Calculated properties

Q: What does vdW-DF2 give for TaVS2Se2 (space group No. 156) (in the unit cell of TaMoS2Se2)?
A: The total magnetic moment per atom is 0.2 μ_B/atom.

Q: What does GGA-PBEsol give for CaFeF4 (space group No. 140)?
A: The total magnetic moment per atom is 0.7 μ_B/atom.

Task: estimate the PBE+D3(BJ) result for GeCrTe3 (space group No. 148) (ε_biax = +2% in the (0001) plane).
Answer: total magnetic moment per atom 0.6 μ_B/atom
When GeCrTe3 (R-3) is measured, the net moment is 0.6 μB/atom (roughly, at 2 K, by SQUID magnetometry, on a single crystal).

Task: estimate the GGA-PBEsol result for Fe4Co3Pd (space group No. 229).
Answer: total magnetic moment per atom 2.1 μ_B/atom